Compound & Symmetry & System & Functional & Remark & Calculated band gap [eV] & lab value \\
\hline
LaOs$_2$Hg$_2$C & No. 123 & - & HSE06 hybrid DFT & - & 0.0 & - \\
Mg$_8$Pt$_4$Pd$_2$ZnAu & No. 10 & - & HSE12s & - & 0.0 & - \\
SnS$_2$ & - & nanosheet & rev-vdW-DF2 & - & 1.5 & - \\
SrCaRh2O6 & C2/m & - & HSE06 hybrid DFT & - & 0.0 & - \\
C$_{10}$H$_6$N$_4$O$_4$ & No. 69 & - & rVV10 & - & 1.9 & - \\
GaAlN2 & Cm & +0.75% biaxial strain in the (100) plane & DFT-LDA & - & 3.0 & - \\
PbGe2C & P3m1 & on the lattice of SnGe2C & vdW-DF2 & - & 0.0 & - \\
B$_2$Al$_4$P$_3$Sb$_3$ & No. 115 & - & r2SCAN meta-GGA & - & 0.0 & - \\
LaCoRhPt3 & Imma & - & HSE06 hybrid DFT & not the ground state & 0.0 & - \\
Bi$_2$PS & No. 166 & cell parameters taken from Bi$_2$AsS & DFT (PBEsol) & - & 0.0 & - \\
MgHf2N & R3m & - & HSE06 hybrid DFT & - & 0.0 & - \\
ordered Mg$_{0.25}$Zn$_{0.75}$Pt & No. 139 & (100) biaxial strain, ε$_∥$ = +2.4%, ε$_⊥$ = 0 & DFT (PBEsol) & - & 0.0 & - \\
Cd$_3$STe$_2$ & No. 44 & cell parameters taken from Hg$_3$STe$_2$ & HSE06 hybrid DFT & - & 1.4 & - \\
MgCd$_5$SeTe$_5$ & No. 156 & - & HSE06 hybrid DFT & - & 1.6 & - \\
Pb$_5$S$_2$SeTe$_2$ & No. 107 & at 2 gigapascals & HSE06 hybrid DFT & - & 0.6 & - \\
NbFe$_3$ & No. 221 & cell parameters taken from VFe$_3$ & DFT (PBEsol) & - & 0.0 & - \\
CrCdO$_6$I & No. 149 & - & HSE06 hybrid DFT & - & 2.5 & - \\
Ag$_{15}$P$_4$S$_{16}$Cl$_3$ & No. 220 & ε$_{biax}$ = +3% in the (110) plane & optB86b-vdW & - & 1.1 & - \\
NiSeO$_4$ & No. 63 & - & GW (G0W0 from r2SCAN) & not the ground state & 4.2 & - \\
SrRuO$_3$ & No. 186 & - & HSE06 hybrid DFT & - & 0.0 & SrRuO3 (Pnma): band gap = 0 eV (a metal, no gap) \\
BaCoSe$_2$O$_8$ & No. 148 & parallel (FM) spin order & LDA+U & - & 2.4 & - \\
SrCa$_3$SiGe & No. 8 & - & r2SCAN meta-GGA & - & 0.7 & - \\
Rh$_{21}$NiPt$_2$ & No. 71 & - & DFT (PBEsol) & - & 0.0 & - \\
Ca$_2$TeF$_2$ & No. 164 & ε$_{biax}$ = -1.5% in the (11-20) plane & AM05 & - & 1.7 & - \\
MgZn$_3$Se$_2$Te$_2$ & No. 35 & - & HSE06 hybrid DFT & - & 2.1 & - \\
C4H10N4O2 & P21/c & - & rVV10 & - & 4.1 & - \\
SrFe$_2$O$_4$ & No. 74 & - & PBEsol+DMFT & - & 4.0 & - \\
TiMo$_2$Al$_2$ & No. 127 & ε$_{biax}$ = -2.4% in the (110) plane & HSE06 hybrid DFT & - & 0.0 & - \\
ordered Cd$_{0.2}$Zn$_{0.8}$O & No. 71 & ε_[010] = +1.5%, uniaxial & HSE06 hybrid DFT & - & 1.9 & - \\
Pb₄Cu₄TeSSe₄ & P-1, no. 2 & -2.4% biaxial strain in the (100) plane & HSE06 hybrid DFT & - & 0.3 & - \\
C$_2$H$_9$N$_{11}$O$_8$ & No. 15 & at 0.5 gigapascals & HSE06+D3(BJ) & - & 4.6 & - \\
Gd3In5O12 & Ia-3d & - & HSE06 hybrid DFT & - & 3.4 & - \\